Simulation summary

K₂AlH₅ (P4/mmm, tetragonal) by HISS (remark: without LO-TO splitting) -> highest optical phonon frequency at Γ 1558 1/cm
Ta3Se (Pm-3n) by DFT-HSE06 (remark: without LO-TO splitting) -> highest optical phonon frequency at Γ 247 1/cm
CdZnSi₂SbP₃ (P1, triclinic) by DFT (LDA) (remark: without LO-TO splitting) -> highest optical phonon frequency at Γ 475 1/cm
ScZrSi2P2 (P4mm) by DFT-PBEsol (remark: without LO-TO splitting) -> highest optical phonon frequency at Γ 353 1/cm
Al₄SiC₄ (P6₃mc, hexagonal), +2.25% [112̄0] uniaxial strain by DFT-PBEsol (remark: without LO-TO splitting) -> highest optical phonon frequency at Γ 890 1/cm
ScInBiO2 (I4mm), +1.2% biaxial strain in the (001) plane by DFT-r2SCAN (remark: without LO-TO splitting) -> highest optical phonon frequency at Γ 540 1/cm
lead tetroxide (Pb₃O₄) (Pbam, orthorhombic) by DFT-PBEsol (remark: without LO-TO splitting) -> highest optical phonon frequency at Γ 495 1/cm; vs experiment: Pb3O4 (minium, P42/mbc): highest zone-centre phonon 548 cm⁻¹ (powder, 295 K, micro-Raman)
Zr₆AuAg (Pm3̄, cubic) by DFT-PBEsol (remark: without LO-TO splitting) -> highest optical phonon frequency at Γ 233 1/cm
InGa₂P₂Sb (Imm2, orthorhombic) by DFT (LDA) (remark: without LO-TO splitting) -> highest optical phonon frequency at Γ 335 1/cm
FrGaO₂ (I4̄2d, tetragonal), -2.4% (001) biaxial strain by DFT-r2SCAN (remark: without LO-TO splitting) -> highest optical phonon frequency at Γ 841 1/cm
Zn₂SnSiAs₄ (I4̄, tetragonal) by DFT-r2SCAN (remark: without LO-TO splitting) -> highest optical phonon frequency at Γ 376 1/cm
NaLi₃Te₂ (P4̄m2, tetragonal) by PBEsol+D3 (remark: without LO-TO splitting) -> highest optical phonon frequency at Γ 371 1/cm
Ba₂AuO₂F (R3̄m, rhombohedral) by DFT-r2SCAN (remark: without LO-TO splitting) -> highest optical phonon frequency at Γ 587 1/cm
FeNbF₆ (Fm3̄m, cubic), -1% (001) biaxial strain by DFT-PBEsol (remark: without LO-TO splitting) -> highest optical phonon frequency at Γ 575 1/cm
ZrAl₇ (Fm3̄m, cubic) by DFT-HSE06 (remark: without LO-TO splitting) -> highest optical phonon frequency at Γ 348 1/cm
SrTiO3 (R-3), +1.5% biaxial strain in the (10-10) plane by DFT-PBEsol (remark: without LO-TO splitting) -> highest optical phonon frequency at Γ 681 1/cm; vs experiment: unstrained SrTiO3 (cubic perovskite, Pm-3m): highest zone-centre phonon 546 cm⁻¹ (earlier experimental reports)